DFT results

When K4Na2Al2H11 (space group P4mm) is calculated with HSE06, the theoretical least direct gap is 2.12 eV.
When hexagonal BaMn(CO₃)F₂ (space group P6₃/m) is calculated with r2SCAN+rVV10, the theoretical least direct gap is 3.50 eV.
We ran HSE06 on monoclinic bismuth fluoride BiF₅ (space group C2/c) and found that its theoretical least direct gap is 3.77 eV.
When Mg2SiSe4 (space group Pnma) is calculated with HSEsol, the theoretical least direct gap is 3.01 eV, the density is 4.07 g/cm³ and the energy above competing phases is -22 meV/atom.
When CaCdS2 (space group F-43m) is calculated with HSE06, the theoretical least direct gap is 2.84 eV.
We ran r2SCAN+U on monoclinic Fe₂O(AsO₄) (space group C2/c) and found that its theoretical least direct gap is 1.02 eV.
When cubic barium scandium plutonium oxide Ba₂ScPuO₆ (space group Fm3̄m) is calculated with r2SCAN, the theoretical least direct gap is 0.90 eV.
When tetragonal silver tantalum selenide Ag₃TaSe₄ (space group I4̄2m) is calculated with HSE06, the theoretical least direct gap is 2.30 eV.
When hexagonal rubidium gold sulfide RbAu₃S₂ (space group P6₃/mmc) is calculated with HSE06, the theoretical least direct gap is 1.69 eV.
We ran HSE06+D3 on monoclinic MgB₄O₆(OH)₂ (space group P2) and found that its theoretical least direct gap is 8.12 eV, its density is 2.88 g/cm³ and its energy above competing phases is 75 meV/atom.
When cubic K₂FeIO₆ (space group Fm3̄m) is calculated with r2SCAN+U, the theoretical least direct gap is 1.41 eV.
We ran HSE06 on monoclinic radium strontium molybdenum oxide Ra₂SrMoO₆ (space group P2₁) and found that its theoretical least direct gap is 3.71 eV.
When tetragonal Ca₃BN₃ (space group P4/mmm) is calculated with HSE06, the theoretical least direct gap is 1.43 eV, the density is 2.80 g/cm³ and the energy above competing phases is -41 meV/atom.
We ran PBE on orthorhombic rubidium lithium vanadium oxide Rb₂LiVO₄ (space group Cmc2₁) and found that its theoretical least direct gap is 3.95 eV.
We ran HSE06 on monoclinic Na₂ZnSiS₄ (space group Pc) and found that its theoretical least direct gap is 4.46 eV.
We ran HSE06 on Ruddlesden-Popper Ba₂ZrO₄ (space group I4/mmm) and found that its theoretical least direct gap is 4.79 eV.
When K2S3O10 (space group C2) is calculated with HSE06, the theoretical least direct gap is 7.24 eV.
When rhombohedral MgAl₂O(BO₃)₂ (space group R3̄c) is calculated with HSE06, the theoretical least direct gap is 6.81 eV and the density is 2.52 g/cm³.
Experiment gives SnTe (Fm-3m) a band gap of 0.3 eV (rock-salt, 0 K, direct). We ran HSE06 on rock-salt SnTe and found that its theoretical least direct gap is 0.18 eV.
When hexagonal thallium cobalt chloride TlCoCl₃ (space group P6₃/mmc) is calculated with r2SCAN+U, the theoretical least direct gap is 2.98 eV.
When GdCrO4 (space group I41/a) is calculated with r2SCAN+U, the theoretical least direct gap is 0.22 eV.
When CoAlO4H2 (space group R-3m) is calculated with HSE06, the theoretical least direct gap is 4.73 eV.
We ran HSE06 on chalcopyrite NaPN₂ (space group I4̄2d) and found that its theoretical least direct gap is 6.33 eV.
We ran HSEsol on In2SnCl6 (space group Fm-3m) and found that its theoretical least direct gap is 3.80 eV, its density is 3.87 g/cm³ and its energy above competing phases is 132 meV/atom.
We ran HSE06 on monoclinic TaBr₂F₂ (space group Pc) and found that its theoretical least direct gap is 1.94 eV.
When cubic lithium titanium oxide Li₄TiO₄ (space group P4̄3m) is calculated with r2SCANh, the theoretical least direct gap is 6.10 eV, the density is 2.75 g/cm³ and the energy above competing phases is 87 meV/atom.
When tetragonal cesium silver mercury fluoride Cs₂AgHgF₆ (space group I4/mmm) is calculated with r2SCAN, the theoretical least direct gap is 0.88 eV.
We ran r2SCAN+rVV10 on Ba2CuTeO6 (space group C2/m) and found that its theoretical least direct gap is 1.03 eV.
We ran r2SCAN+D4 on monoclinic ClF·HF (space group P2₁) and found that its theoretical least direct gap is 3.36 eV.
As measured, LiAsSe2 (Cc) has an optical gap of 1.06 eV (at an unstated temperature). We ran HSE06 on orthorhombic LiAsSe₂ (space group Pca2₁) and found that its theoretical least direct gap is 1.42 eV.
When anti-Ruddlesden–Popper Ba₄As₂O is calculated with r2SCANh, the theoretical least direct gap is 1.41 eV, the density is 5.16 g/cm³ and the energy above competing phases is -21 meV/atom.
When monoclinic iron tantalum oxide FeTaO₄ (space group P2/c) is calculated with HSE06, the theoretical least direct gap is 3.70 eV.